First-principles data

| Formula | Symmetry | Case | Theory | Remark | Result | lab value |
|---|---|---|---|---|---|---|
| NaLi₃TiSe₄ | P4̄3m, no. 215 | temperature: 600, doping: 21 | a relaxation time of 10 fs in r²SCAN with spin-orbit coupling | - | peak power factor with electrons at 600 K for 10 fs 27.2 μW/(cm K²); peak power factor with holes at 600 K for 10 fs 32.1 μW/(cm K²) | - |
| TlFe₃Te₃ | P2₁/m, no. 11 | - | r2SCAN | - | magnetic moment 0.71 μB/atom | - |
| Sb₂BrClF₄ | Pm, no. 6 | - | r²SCAN+rVV10 | - | formation energy -1.94 eV/atom | - |
| KI₂O₅F | Pc, no. 7 | - | r2SCAN | - | magnetic moment 0.00 μB/atom | - |
| NbMo₂Ga | P4₂/mmc, no. 131 | - | r2SCAN | - | width of the hyperbolic range of photon energy 0.00 eV; chroma C* 3; lightness L* 80; redness a* 1; yellowness b* -2; least plasma energy over polarisations 2.62 eV | - |
| SrCd₂Ge₂ | I4/mmm, no. 139 | - | r²SCAN+rVV10 | - | volume 23.5 Å³/atom | volume 24.18 Å³/atom (diffraction) |
| lanthanum tantalum oxynitride | I2₁2₁2₁, no. 24 | - | r2SCAN | - | volume 13.3 Å³/atom | - |
| LiTiO2 | I41/amd | - | PBEsol | - | density 4.25 g/cm³; states at Fermi level 0.29 per eV per atom | LiTiO2 (Fm-3m): density 3.8 g/cm³ (powder, cubic, disordered Li and Ti) |
| ZrTl | P4/mmm, no. 123 | - | PBEsol | - | resistivity at 300 K 14.6 μΩ cm | - |
| Zr₄Nb₅WAl₂ | Amm2, no. 38 | - | r²SCAN with the coupling to phonons | - | Sommerfeld coefficient γ in r2SCAN 115.78 mJ/(mol K²) | - |
| Na₂Li₄Br₃Cl₃ | P3m1, no. 156 | - | r2SCAN | without LO-TO splitting | highest zone-center phonon 457 cm-1 | - |
| Sn₂TeBr₂ | R3̄m, no. 166 | - | HSE06 | - | calculated least direct gap 1.60 eV | - |
| wurtzite zinc polonide | - | - | r²SCAN+rVV10 | - | density 7.33 g/cm³; energy above competing phases 7 meV/atom; cohesive energy 2.33 eV/atom | ZnPo (sphalerite, F-43m): density 7.2 g/cm³ |
| LuB2C | R-3m | - | r2SCAN | - | formation energy -0.53 eV/atom | - |
| Rh₂TaSn | I4/mmm, no. 139 | - | r2SCAN | - | density 13.06 g/cm³; energy above competing phases 80 meV/atom; cohesive energy 6.00 eV/atom; states at Fermi level 0.66 per eV per atom | - |
| CeCr₂B₆ | Immm, no. 71 | - | a learned potential, Reuss's bound at 300 K, on a structure that the potential relaxed and DFT didn't | - | Reuss bulk modulus at 300 K by a learned potential 221.4 GPa | - |
| RhBi₂ | C2/m, no. 12 | - | r²SCAN+rVV10 | - | volume 27.3 Å³/atom | RhBi2 (P21/c): volume 24.14 Å³/atom (diffraction) |
| TlPb₂S₂F | I4/mmm, no. 139 | - | rev-vdW-DF2 | - | formation energy -0.95 eV/atom | - |
| Rb2PdAs2 | Cmcm | - | r²SCAN+rVV10 | - | volume 30.0 Å³/atom | - |
| Ag₃Sb₂Br₉ | P3, no. 143 | - | r2SCAN | - | magnetic moment 0.00 μB/atom | - |
| Al₃PS₆ | R3̄, no. 148 | - | LDA | - | depth of absorption at 30.4 nm by TDDFT 304.9 nm; depth of absorption at 58.4 nm by TDDFT 16.9 nm; reflectance at 30.4 nm by TDDFT 0.33 %; reflectance at 58.4 nm by TDDFT 14.3 %; depth of absorption at 30.4 nm over that at 58.4 nm 18.1 | - |
| AgC2O2 | C2/m | - | r2SCAN | - | volume 13.3 Å³/atom | - |
| Li₃Y₂Co₉O₁₈ | C2/m, no. 12 | temperature: 300 | Boltzmann equation in PET-MAD, on a structure that the potential relaxed and DFT didn't | - | share of the lattice thermal conductivity that is tunnelling between modes at 300 K by the Boltzmann equation in a learned potential 5 %; share of the heat-carrying phonons' scattering that is by four-phonon collisions at 300 K by the Boltzmann equation in a learned potential 8 %; free path beyond which half of the heat is carried at 300 K by the Boltzmann equation in a learned potential 21.4 nm | - |
| YPd₂Al | P6₃/mmc, no. 194 | - | r2SCAN | - | magnetic moment 0.00 μB/atom | - |